Simulation summary

SnSi3 [Cmcm, No. 63], -2.25% biaxial strain in the (100) plane by DFT-PBEsol -> mean atomic volume 22.5 Å3/atom
Ta2Pd [Fmmm] by MS-PBEl -> mean atomic volume 16.6 Å3/atom
Pd5Co [P4/mmm, No. 123] by PET-OMat-S (machine-learned potential) (remark: not the ground state) -> mean atomic volume 14.6 Å3/atom
SbSO [I4/mmm] by DFT-PBEsol -> mean atomic volume 17.1 Å3/atom
CsKRbIrH6 [F-43m] by DFT-PBEsol -> mean atomic volume 16.2 Å3/atom
YScCu2Ga2 [P-3m1, No. 164], at 3 GPa by SevenNet-0 (machine-learned potential) -> mean atomic volume 17.2 Å3/atom
SrPdAuSi2 [I-4m2, No. 119], -2.4% uniaxial strain along [110] by vdW-DF2 -> mean atomic volume 21.2 Å3/atom
Co5Ti [Amm2, No. 38] by PET-OMat-S (machine-learned potential) -> mean atomic volume 11.4 Å3/atom
InAl3NAs3 [P3m1, No. 156] by DFT (LDA) -> mean atomic volume 20.3 Å3/atom
Hg2Zn3S3Te2 [R3m, No. 160] by DFT-r2SCAN -> mean atomic volume 25.5 Å3/atom
ZrAgGa2 [P4/mmm, No. 123] by DFT-PBEsol -> mean atomic volume 17.1 Å3/atom
CaTi2O4-type magnesium aluminate, +2.25% uniaxial strain along [100] by DFT-PBEsol -> mean atomic volume 8.7 Å3/atom; vs experimental value: unstrained MgAl2O4 (Fd-3m): volume 9.45 Å³/atom (diffraction)
PdPtAgGa [I4/mmm], +2% biaxial strain in the (001) plane by DFT-PBEsol -> mean atomic volume 15.1 Å3/atom
Rb4PdPtH4 [Cmmm] by r2SCAN+SOC -> mean atomic volume 23.4 Å3/atom
GeSi3 [P2/m, No. 10] by PET-OMat-S (machine-learned potential) -> mean atomic volume 21.1 Å3/atom
TiNb2Mn [Immm, No. 71] by DFT (LDA) -> mean atomic volume 15.1 Å3/atom